Computed values

compound, symmetry, case, functional, remark, result, measured
HfN6Sc5, C2/m, -, r²SCAN, -, distance from hafnium to the closest atom in its first coordination shell 2.219 Å; longest Hf–neighbour distance in the first coordination sphere 2.220 Å, -
Au4LiSn, F-43m, -, PET-OMat-S (machine-learned potential), -, ΔEf -0.20 eV atom⁻¹, -
CoIn3, P4_2/mnm, uniaxially strained by +2.25% along [110], PET-OMat-S (machine-learned potential), -, cell volume per atom 21.3 Å3/atom, unstrained CoIn3 (P42/mnm): volume = 20.70 Å³/atom (diffraction)
Cu2HgS4Ti, I-42m, uniaxially strained by +2.25% along [100], HSE, -, CBM effective mass 0.65 m_0, -
Xe, P6_3/mmc, P = 4.5 GPa, HSE06+D3, -, ΔV/V -41.97 %, -
PbPdS, Pca2_1, -, BEEF-vdW, -, ΔEf -0.32 eV atom⁻¹, -
CsKSb2Zn2, P-3m1, -, PET-OMat-S (machine-learned potential), -, lowest optical-branch frequency at the BZ center (negative for an imaginary mode) 34.02 cm^-1, -
PdV6W, I4/mmm, -, r²SCAN, -, volumetric mass density 9.058 g/cc; mean distance to the closest neighbouring atom 2.576 Å; lattice constant a 4.242 Å; length of lattice vector c 12.14 Å; average distance from the V site to its 14 nearest neighbors 2.774 Å, -
Al2CoGa, Cmcm, -, r2SCAN-L, -, DOS within ~0.2 eV of EF 0.381 states/eV per atom, -
Be3MgSe4, P-43m, "biaxial ε∥ = -1.5%, (001) plane", r²SCAN, -, harmonic mean of the directional hole effective masses 0.468 m_0; total energy per atom referenced to zero strain 3.139 meV/atom; average in-plane stress (tensile positive) -1.727 GPa, -
ScZrCoZn, P4mm, -, MACE-MPA-0 (machine-learned potential), -, GH 35.22 GPa; modulus of elasticity (Hill average) 93.31 GPa; elastic stiffness c11 126.4 GPa; elastic stiffness c12 63.95 GPa; elastic stiffness c13 73.08 GPa; elastic stiffness c33 126.6 GPa, -
AlAuSe2, R-3m, -, r²SCAN, -, calculated minimum direct band gap 2.046 eV, -
AgClSrTe, P4/nmm, -, WC, -, harmonic mean of the directional hole effective masses 0.465 m_0, -
C2SeSnTi4, P-6m2, P = 10 GPa, GGA-PBEsol, -, cell volume per atom 13.1 Å3/atom, -
O6RuSrTe, P312, "biaxial ε∥ = -1.5%, (0001) plane", HSE, -, total magnetic moment per atom 0.22 μB per atom, -
LaSc3Se6, Imm2, -, GGA-PBEsol, -, harmonic mean of the directional hole effective masses 0.434 m_0, -
Y6Cu6InGe2, C2/m, at 5 GPa, r²SCAN, -, lattice constant a 8.109 Å; b lattice parameter 13.21 Å; length of lattice vector c 5.406 Å; volumetric mass density 6.819 g/cc; mean distance to the closest neighbouring atom 2.645 Å; distance from germanium to the closest atom in its first coordination shell 2.630 Å, -
C8H26Al2N4, P-1, -, mBEEF, doubtful: it includes the strain energy of another functional's geometry, ΔEf -0.23 eV atom⁻¹, -
Se6Sn2V, C2/m, uniaxially strained by +3% along [010], N12-SX, "doubtful: the k-mesh, or the interpolation on it, may be too coarse", total magnetic moment per atom 0.13 μB per atom, -
Ge2SeTe, P4/mmm, "ε = +1% along [110], all other strain components zero", r2SCAN+rVV10, -, "total energy per atom referenced to zero strain 1.228 meV/atom; uniaxial stress (+ tensile, − compressive) 1.725 GPa", -
FeNi3, I4/mmm, in the unit cell of Ni3Sn, GGA-PBEsol, -, bulk modulus K 93 GPa, -
CoIrMnPb, F-43m, in the unit cell of MnIrCoGe, GGA-PBEsol, -, Debye temperature ΘD from the average sound velocity 318.1 K, -
Al5As2N3, C2, -, GGA-PBEsol, -, bulk modulus K 129 GPa, -
As3In7P4, R3m, "ordering with R3m symmetry, 29% of pairs unlike", r2SCAN+rVV10, -, harmonic mean of the directional hole effective masses 0.115 m_0, -
Al6N4PAs, P3m1, on the lattice of Ga6N4PAs, N12, -, DOS within ~0.4 eV of EF 0.123 states/eV per atom, -
Sb2SnTe4, R-3m, uniaxially strained by +1.5% along [1-100], r2SCAN+rVV10, -, cell volume per atom 32.8 Å3/atom, unstrained Sb2SnTe4 (R-3m): volume = 31.94 Å³/atom (diffraction)
Hf3NbSe8, P-6m2, -, r2SCAN+D3(BJ), -, cell volume per atom 24.0 Å3/atom, -
Fe2Ir7Ni2Os, Cmm2, -, HISS, -, calculated band gap Eg 0.00 eV, -
NiPt2Si3Zr3, P3m1, -, WC, doubtful: it includes the strain energy of another functional's geometry, ΔEf -0.98 eV atom⁻¹, -
LiO2Y, P6_3/mmc, -, r²SCAN, -, CBM effective mass 0.53 m_0, -
K2NiO4Pb, P2/m, spins antiparallel between neighbouring (010) planes, GGA-PBEsol, -, cell volume per atom 13.8 Å3/atom, -
HfZrTiRuN4, P2/m, +3% biaxial strain in the (001) plane, PET-OMAD-S (machine-learned potential), -, total energy per atom referenced to zero strain 21.65 meV/atom; average in-plane stress (tensile positive) 9.879 GPa, -